First-principles data

Formula  Symmetry  System  Theory  Calculated minimum direct band gap [eV]  measured
YInO3  R3c  -  r²SCAN  3.389  -
AlNbTe4  I222  +6.75% shear strain between [010] and [001]  r²SCAN  0.808  -
gamma-Ge3N4  Fd-3m  +2% uniaxial strain along [110], other dimensions held  HSE06  2.827  -
rock-salt PbTe  -  -  GW (G0W0@PBE)  1.086  smallest direct gap 0.32 eV (rocksalt, 300 K, direct)
GaInO3  R-3  -  HSE06@PBE  3.472  GaInO3 (β-Ga2O3 type, C2/m): band gap 3.3 eV (approximate)
BiTeCl  P63mc  -1% (0001) biaxial strain  HSE06@PBE  1.816  BiTeCl (P63mc): band gap 0.77 eV (an absorption edge that doping may raise slightly, at 5 K, by infrared transmission, on thin flakes)
HfZrO4  Pban  -  HSE06@PBE  6.318  -
SrSe  Fm-3m  under +3.6% shear between [001] and [110]  GW (G0W0@PBE)  3.936  unstrained SrSe (NaCl structure, Fm-3m): smallest direct gap 4.47 eV (2 K, at X)
2H delafossite CuGaO2  -  -1.5% (0001) biaxial strain  GW (G0W0@PBE)  2.725  CuGaO2 (Pna21): optical gap 1.47 eV (at an unstated temperature, by diffuse reflectance, on a powder)
ordered PbS0.75Se0.25  R-3m  under an applied pressure of 6 GPa  PBE0  1.028  -
Lu4S5O  Cm  -  HSE06@PBE  3.320  -
beta-WSi2  -  -3% (0001) biaxial strain  r²SCAN  0.838  -